InGa2P3 in Cmc21, (110) surface, 7.8 Å thick film / PBEsol+D3 / electron affinity: 3.66 eV
α-MoO3, atomically thin sheet, 1-layer-thick film / r2SCAN+rVV10 / ionization potential: 8.87 eV [lab value: MoO3 (Pnma): ionisation energy = 9.5 eV]
BaTaNO2 in P4/mmm / MACE-MPA-0 (machine-learned potential) / volume: 14.3 Å³/atom
AgAuF4 in Fmmm / DFT-LDA (remark: doubtful) / calculated widest gap near the Fermi level: 0.979 eV
TiN, (001) surface, 8.4 Å thick film / DFT (PBE) (remark: doubtful: it includes the strain energy of another functional's geometry) / surface energy: 1.25 J/m2
GeAs, atomically thin sheet / r2SCAN meta-GGA / electron affinity: 3.69 eV
La5YO9 in Cm, F atom occupying an O lattice site (site 1 of 9), 1 out of 18 / SevenNet-0+D3(BJ) (machine-learned potential) / substitution energy: -0.17 eV
ScN, film with its surfaces parallel to the (001) planes, ~11 Å thick / WC+SOC / calculated band gap: 0.00 eV
Ga5AlP2NAs3 in Pm / DFT (PBE) (remark: doubtful: it includes the strain energy of another functional's geometry) / energy of mixing from Ga5AlP3As3 and Ga5AlN3As3 in the Pm structure: 38.03 meV/atom
Ru2RhCoAl4 in P4/mmm / LAK (remark: doubtful: it includes the strain energy of another functional's geometry) / formation energy: -0.80 eV/atom
NaFeAs in P4/nmm, (100) surface, 9.8 Å thick film / SevenNet-l3i5 (machine-learned potential) / surface energy: 0.60 J/m2
GaSb, (110) surface, 6.6 Å thick film / HSE06 hybrid DFT / electron affinity: 4.25 eV [lab value: electron affinity = 4.06 eV (single crystal, (110) face, photoelectric threshold minus gap)]
Cd5S2Se2Te in I-4m2 / r2SCAN meta-GGA (remark: doubtful) / hole mass (harmonic mean over directions): 0.293 m_e
GaAlN2 in R3m, (11-20) surface, 7.8 Å thick film / HSE06 hybrid DFT / electron affinity: 3.11 eV
HfZr3N4 in Imm2 / r2SCAN meta-GGA / density of states within about 0.2 eV of the Fermi level: 0.249 states/eV per atom
α-SnSe in Pnma, sheet, 4 layers / HSE06@PBE / calculated band gap: 1.10 eV [lab value: SnSe (alpha phase, Pnma): band gap = 1.4 eV (few layers, film, 6 layers, 4.2 K, scanning tunneling spectroscopy)]
OsRuP4 in P21/c / DFT (PBEsol) (remark: doubtful) / static dielectric constant: 30.7
CaF2-type CoSi2, (111) surface, 6.1 Å thick film / DFT (PBE) / work function: 5.11 eV [lab value: CoSi2 (Fm-3m): work function = 4.4 eV]
BaLiAgGeSe4 in I-4 / DFT-LDA / calculated widest gap near the Fermi level: 0.731 eV / calculated gap between filled and empty levels: 0.731 eV
Ga2CS in R3m, Sb atom occupying a S lattice site, 1 out of 7 / PBE+D3(BJ) / lattice constant a: 3.533 Å / lattice constant c: 18.71 Å / mean distance from the doped site to its 4 nearest neighbours: 2.543 Å / change in volume per atom: 2.784 %
AlGa3As4 in Pm-3m, Cd atom occupying an Al lattice site, 1 out of 4 / DFT (PBEsol) / lattice constant a: 5.312 Å / mean distance from the doped site to its 6 nearest neighbours: 2.768 Å / change in volume per atom: 1.211 %
Mn2Al5 in P4/mbm / DFT (PBE) / formation energy: -0.20 eV/atom
Ta2MoCo in Fm-3m, (110) surface, 6.6 Å thick film / DFT (PBE) (remark: doubtful: it includes the strain energy of another functional's geometry) / surface energy: 2.68 J/m2
Ni2In3 in P-3m1, (0001) surface, 5.4 Å thick film / DFT (PBE) / density of states within about 0.2 eV of the Fermi level: 0.713 states/eV per atom